PBE predicts that MgZnSe2 in P3m1 (+2.4% biaxial strain in the (0001) plane, other dimensions held) (remark: without LO-TO splitting) has a top optical phonon of 262 cm-1.

optB88-vdW gives cubic RuSi2 in Fm-3m (remark: without LO-TO splitting) a top optical phonon of 241 cm-1.

PBEsol gives tetragonal PtCuIrRu in P4mm (remark: without LO-TO splitting) a top optical phonon of 256 cm-1.

vdW-DF-cx predicts that wurtzite ZnSe (+1% (0001) biaxial strain) (remark: without LO-TO splitting) has a top optical phonon of 218 cm-1. Measurements on unstrained ZnSe (zinc blende, F-43m) find a highest zone-centre phonon of 205 cm⁻¹ (powder, 300 K, Raman scattering).

PBEsol predicts that alpha-cristobalite GeO2 in P4_12_12 (remark: without LO-TO splitting) has a top optical phonon of 908 cm-1. As measured, GeO2 (rutile-type, P42/mnm) has a highest zone-centre phonon of 873 cm⁻¹ (300 K, micro-Raman spectroscopy).

MACE-MPA-0 (machine-learned potential) predicts that cubic NiReAs in F-43m (fixed ReNiSb cell) (remark: without LO-TO splitting) has a top optical phonon of 102 cm-1.

PBE predicts that matlockite-type YOCl (remark: without LO-TO splitting) has a top optical phonon of 504 cm-1.

MACE-MPA-0+D3(BJ) (machine-learned potential) predicts that ScSi2TaO8 in I-4m2 (remark: without LO-TO splitting) has a top optical phonon of 1016 cm-1.

EAM (force field) predicts that TiW in Cmmm (-2% biaxial strain in the (001) plane) (remark: without LO-TO splitting) has a top optical phonon of 287 cm-1.

r2SCAN predicts that HfSiO4 in P-6m2 (remark: without LO-TO splitting) has a top optical phonon of 1197 cm-1. In experiments on HfSiO4 (I41/amd), the highest zone-centre phonon is 1022 cm⁻¹ (powder, Raman spectroscopy).

PBEsol predicts that trigonal GaAl5N6 in P31m (-3% uniaxial strain parallel to [0001]) (remark: without LO-TO splitting) has a top optical phonon of 736 cm-1.

PBE gives orthorhombic Li2K2GeSe4 in Fddd (remark: without LO-TO splitting) a top optical phonon of 393 cm-1.

GFN1-xTB (tight binding) gives wurtzite CuCl (+1.6% [1-100] uniaxial strain, lateral dimensions fixed) (remark: without LO-TO splitting) a top optical phonon of 250 cm-1. In experiments on unstrained CuCl (F-43m), the highest zone-centre phonon is 173 cm⁻¹ (single crystal, 80 K, Raman).

PBEsol predicts that HgTe in F-43m (remark: without LO-TO splitting) has a top optical phonon of 110 cm-1. As measured, HgTe (zinc blende, F-43m) has a highest zone-centre phonon of 116 cm⁻¹ (film, 1.5 K, resonant Raman scattering).

EAM (force field) predicts that monoclinic Cu3Ni2 in C2/m (remark: without LO-TO splitting) has a top optical phonon of 267 cm-1.

PBEsol gives cubic HfOS in P2_13 (remark: without LO-TO splitting) a top optical phonon of 606 cm-1.

PBEsol predicts that tetragonal AlGaMgSe4 in I-4 (remark: without LO-TO splitting) has a top optical phonon of 364 cm-1.

PBE predicts that RbLuF4 in R-3m (remark: doubtful; without LO-TO splitting) has a top optical phonon of 453 cm-1.

LDA gives monoclinic Ge7Se6Te in C2/m (remark: without LO-TO splitting) a top optical phonon of 183 cm-1.

Stillinger-Weber (force field) gives a sheet of WSSe (+2% biaxial strain in its plane) (remark: without LO-TO splitting) a top optical phonon of 483 cm-1.

PBEsol gives cubic Ge3N4 in I-43d (remark: without LO-TO splitting) a top optical phonon of 834 cm-1. In the lab, Ge3N4 (Fd-3m) shows a highest zone-centre phonon of 856 cm⁻¹ (powder, Raman spectroscopy).

PBE+D3 gives hexagonal BaS in P6_3/mmc (remark: without LO-TO splitting) a top optical phonon of 231 cm-1. In the lab, BaS (Fm-3m) shows a highest zone-centre phonon of 150 cm⁻¹ (infrared reflection TO mode).

MACE-MPA-0 (machine-learned potential) gives orthorhombic HfGeO4 in Cmmm (remark: without LO-TO splitting) a top optical phonon of 763 cm-1.

PBEsol gives GeOSe in P213 (on the lattice of ZrOSe) (remark: without LO-TO splitting) a top optical phonon of 342 cm-1.

LDA predicts that a freestanding sheet of C (uniaxially strained in-plane by +0.5%, normal to a shortest lattice vector) (remark: doubtful: the k-mesh, or the interpolation on it, may be too coarse; without LO-TO splitting) has a top optical phonon of 1605 cm-1.

SevenNet-0 (machine-learned potential) gives a freestanding sheet of MoSeTe (remark: without LO-TO splitting) a top optical phonon of 281 cm-1.

PET-OMat-S (machine-learned potential) gives monoclinic Sn6In2CoAu in C2 (remark: without LO-TO splitting) a top optical phonon of 190 cm-1.

PBE predicts that rutile TiO2 in P42/mnm (remark: without LO-TO splitting) has a top optical phonon of 769 cm-1. In the lab, TiO2 (P42/mnm) shows a highest zone-centre phonon of 826 cm⁻¹ (rutile, B2g, highest Raman-active mode).

MACE-MPA-0 (machine-learned potential) predicts that orthorhombic CuMgOS in Pmmm (remark: without LO-TO splitting) has a top optical phonon of 573 cm-1.

MACE-MPA-0 (machine-learned potential) predicts that rhombohedral TaZrCSi in R3m (remark: without LO-TO splitting) has a top optical phonon of 438 cm-1.

PBEsol predicts that cubic WAg in Pm-3m (remark: without LO-TO splitting) has a top optical phonon of 161 cm-1.

PET-OMAD-S (machine-learned potential) gives orthorhombic VTi2TaSi4 in Pmm2 (remark: doubtful: it relaxed to a cell whose proportions differ from the given one's by over 8%; without LO-TO splitting) a top optical phonon of 419 cm-1.